Calculations on HfNbZrTiO8 (Pm) with DFT (r2SCAN) (remark: doubtful) yield a D(E) averaged from about 0.4 eV below to about 0.4 eV above EF of 0.205 states/eV per atom and a spin polarisation near the Fermi level of 95.67 %.

In experiments on Pd (Fm-3m), the work function is 5.12 eV (given as chemical potential of solid metal). With DFT-PBE, we obtain for the (001) surface of Pd (Fm-3m) (5.8 Å film) a vacuum work function of 4.95 eV.

With DFT-PBE, we obtain for TiFeS2 (10-10) (P-3m1) (d_slab = 8.7 Å) an average nearest-neighbor distance of 2.346 Å, a slab thickness between the outermost nuclei of 7.763 Å and a minimum distance between any two atoms of 2.255 Å.

Calculations on Cd on the Al site in In2Ga3AlN6 (P3m1) (1 out of 4) with DFT-PBE (remark: doubtful: the moment doesn't fit the electron count, so bands are partly filled on this k-mesh) yield a M_tot per cell of 0.744 μB and a maximum spin magnetic moment on a single atom of 0.088 μB.

With DFT (LDA), we obtain for a neutral vacant N site in cubic spinel germanium nitride (28-site supercell, μ_Ge at the Ge-rich limit) (remark: doubtful: it includes the strain energy of another functional's geometry) an E_f of 2.26 eV.

As measured, TiSe2 (single layer, (1x1) normal phase, P-3m1) has a band gap of 0.1 eV (monolayer, film, 300 K, ARPES). Calculations on a sheet of 1T-TiSe2 (P-3m1) (3 layers) with PBE+D3(BJ) yield a computed energy band gap of 0.00 eV.

Calculations on a neutral vacant Se site (site 3 of 3) in HfSeTe (P3m1) (36-atom simulation cell) with DFT (LDA) yield a D(E) averaged from about 0.4 eV below to about 0.4 eV above EF of 0.349 states/eV per atom.

Calculations on MgZn3S4 (P3m1) with PBE+D3(BJ) (remark: doubtful: it includes the strain energy of another functional's geometry) yield a formation energy per atom of -1.01 eV atom⁻¹.

In the lab, In (I4/mmm) shows a work function of 4.09 eV (polycrystal, photoelectric effect). Calculations on the (001) surface of In (Im-3m) (17.1 Å film) with DFT (r2SCAN) yield a vacuum work function of 3.82 eV.

Calculations on a 2D sheet of diindium pentatelluride (Cmc21) (1L nanosheet) with PBEsol+D3 yield an electron affinity (EA) of 3.92 eV.

With revPBE, we obtain for a 2D sheet of Sb2SSeTe (remark: doubtful) an IP of 5.02 eV.

With DFT-PBE, we obtain for Ge on the B site in a sheet of boron arsenide (1 out of 16) (remark: doubtful) an IP of 4.92 eV.

Calculations on the (001) surface of GeSiO4 (P21/c) (7.1 Å film) with RPBE yield a computed energy band gap of 3.11 eV.

In experiments on InGaO3 (β-Ga2O3 type, C2/m), the band gap is 3.3 eV (approximate). With HSE06@PBE, we obtain for InGaO3 (R3c) a computed largest gap near EF of 3.296 eV and a computed E_LUMO − E_HOMO of 3.296 eV.

Calculations on Ga2TeSe (R3m) with r2SCAN+D3(BJ)-ATM yield a formation energy per atom of -0.52 eV atom⁻¹.

Calculations on neutral O at an interstitial site in Sb2SeTe2 (P1) (30 atoms per supercell, pure elements as reference) with PBE+D3(BJ) yield an E_f of -0.78 eV.

With DFT (r2SCAN), we obtain for AgCuIn4 (100) (I422) (d_slab = 10.3 Å) (remark: doubtful: it includes the strain energy of another functional's geometry) a surface formation energy of 0.58 J m-2.

Calculations on SnGeSi (100) (C2/m) (H-passivated thin film, t = 12.4 Å) with DFT-PBEsol yield an IP of 4.37 eV.

Calculations on HfTiN2 (P3m1) with DFT (r2SCAN) yield a D(E) averaged from about 0.4 eV below to about 0.4 eV above EF of 0.338 states/eV per atom.

Calculations on TaWTe4 (P-6m2) with DFT-PBEsol (remark: doubtful) yield a D(E) averaged from about 0.4 eV below to about 0.4 eV above EF of 0.434 states/eV per atom.

Calculations on Zn2Cd2Se2STe (Pmm2) with DFT (r2SCAN) yield a formation energy per atom of -0.72 eV atom⁻¹.

Calculations on a neutral Ge antisite on the Sn site (site 2 of 3) in Sn5Ge7 (C2) (24-atom simulation cell) with DFT (r2SCAN) yield an avg. 1NN radial relaxation around the defect (+ outward, − inward) of -0.118 Å and a largest atomic shift in the host crystal of 0.202 Å.

With SevenNet-l3i5 (machine-learned potential), we obtain for K2MgH2F2 (I4/mmm) a bulk modulus B of 24 GPa.

With DFT-PBE, we obtain for HfNbCN (P3m1) (remark: doubtful: it includes the strain energy of another functional's geometry) a formation energy per atom of -1.13 eV atom⁻¹.